Computed values

NiSi2P3 [Imm2] by rMS-RPBEl => computed energy gap 0.00 eV
Co2Pt2Cu3 [I4mm] by hybrid DFT (HSE06) => computed energy gap 0.00 eV
C8H4N2 [P2_1/c], 1 GPa by HSE06+D3 => computed energy gap 4.15 eV
SrN6 [P2_1/m], uniaxial strain ∥ [100]: +1.5%, transverse dimensions constant by hybrid DFT (HSE06) => computed energy gap 5.19 eV
Bi2Si2O7 [C2/m], biaxially strained by +1% in the (001) plane by DD-r²SCANH => computed energy gap 4.21 eV
CuZnGa2 [Cmcm], biaxially strained by -2% in the (010) plane by HSE12+SOC => computed energy gap 0.00 eV
WMo2Se6 [P-6m2] by DFT-LDA => computed energy gap 0.92 eV
Pb2NbO4 [I4/mmm] by LAK => computed energy gap 0.00 eV
CSe2 [P4_2/mnm] by evGW@r²SCAN => computed energy gap 4.80 eV
BaPbPCl [R3m] by hybrid DFT (HSE06) => computed energy gap 1.90 eV
alpha-AgGaO2 [R-3m], +1.6% uniaxial strain along [0001], other dimensions held by DFT (r2SCAN) => computed energy gap 0.96 eV; vs experimental value: unstrained AgGaO2 (3-layer polytype, R-3m): band gap 2.5 eV (powder, diffuse reflectance)
AuGaS2 [I-42d] by hybrid DFT (HSE06) => computed energy gap 1.07 eV
MnGa2S2Se2 [P1] by LC-ωPBE => computed energy gap 7.80 eV
Sc2Sb2Se3Te3 [Pm], 1 GPa by DFT-LDA => computed energy gap 0.41 eV
Ta5CN4 [R-3m], at 3 GPa by hybrid DFT (HSE06) => computed energy gap 0.00 eV
Mo3Se4Te2 [P3m1], 2 GPa by HSE06+D3 => computed energy gap 0.90 eV